Simulation summary

Sr2OsGeO6 [Fm-3m] / DFT-PBE (remark: doubtful) / maximum site-projected spin moment 1.313 μ_B
In<sub>6</sub>N<sub>5</sub>P [P3m1] / PET-MAD-S 1.6 (machine-learned potential) / bulk elastic modulus 120 GPa
GaAlPAs [Pmm2], +0.5% biaxial strain in the (001) plane / DFT-PBEsol / computed direct gap E<sub>g</sub>,dir 1.310 eV
vanadium disulfide, two-dimensional crystal, +2.4% biaxial strain in its plane / DFT-PBEsol / spin polarisation of the electronic states near the Fermi level 3.98 % / maximum site-projected spin moment 0.390 μ_B
orthorhombic lanthanum indate [Pnma], +2% biaxial strain in the (001) plane / PET-MAD-S 1.6 (machine-learned potential) / cell volume per atom 14.3 Å³/atom; vs expt.: unstrained LaInO3 (Pnma): volume 13.97 Å³/atom (295 K, diffraction)
Ga2PSb [R3m], -1.2% biaxial strain in the (11-20) plane / DFT-PBE / strain perpendicular to the (11-20) plane 0.756 %
BiSe [P63/mmc] / PET-OMAD-S (machine-learned potential) (remark: doubtful: it includes the strain energy of another functional's geometry) / formation energy from the elements -0.17 eV atom⁻¹; vs expt.: BiSe (P-3m1): formation enthalpy -48.1 kJ/mol (298.15 K, direct synthesis calorimetry)
Ti2SSe3 [P3m1] / TPSS / mean density of states in a window of roughly ±0.2 eV centred on E<sub>F</sub> 0.278 states/eV per atom